Al1 Cd1 F6 [R-3] by HSE06 => theoretical band gap 0.0 eV
KTaF6 [R-3] by r²SCAN => theoretical band gap 7.3 eV
Hf2ZrAl3 [Cmmm], on the lattice of Hf2ZrIn3 by HSE06 => theoretical band gap 0.0 eV
iron distannide [P4/mmm] by PBEsol+DMFT => theoretical band gap 0.0 eV
RbCdP [P-6m2], on the lattice of CsCdP by HLE16 => theoretical band gap 0.9 eV
S2 Se3 Zn5 [Imm2], -1.2% [010] uniaxial strain by HSE06 => theoretical band gap 2.7 eV; vs experimental value: ZnS0.4Se0.6 (alloy, F-43m): band gap = 2.83 eV (film, optical transmittance)
Nb1 Rb1 Se4 Tl2 [I-42m] by r2SCANh => theoretical band gap 2.8 eV
Cu2 Ni1 [I4/mmm], at the lattice parameters of PdCu2 by HSE06 => theoretical band gap 0.0 eV
Au1 Ba2 Cu2 [R-3m] by r²SCAN => theoretical band gap 0.0 eV
Mo5S2Se6Te2 [P3m1] by HSE06 => theoretical band gap 0.0 eV
Sr2NBr [R3m] by RS-DDH => theoretical band gap 3.1 eV
PtN2 [Pa-3], +1.5% uniaxial strain along [001] by sX-LDA => theoretical band gap 1.6 eV
Ba4MgCdBi4 [Cm] by RS-DDH => theoretical band gap 0.6 eV
Ba2 Bi2 O2 S1 Te2 [C2/m] by HSE06 => theoretical band gap 1.8 eV
Cu1 Na2 S4 Sb1 [I-42m] by HSEsol => theoretical band gap 1.9 eV
GeSi5C6 [R3] by HSE06 => theoretical band gap 3.2 eV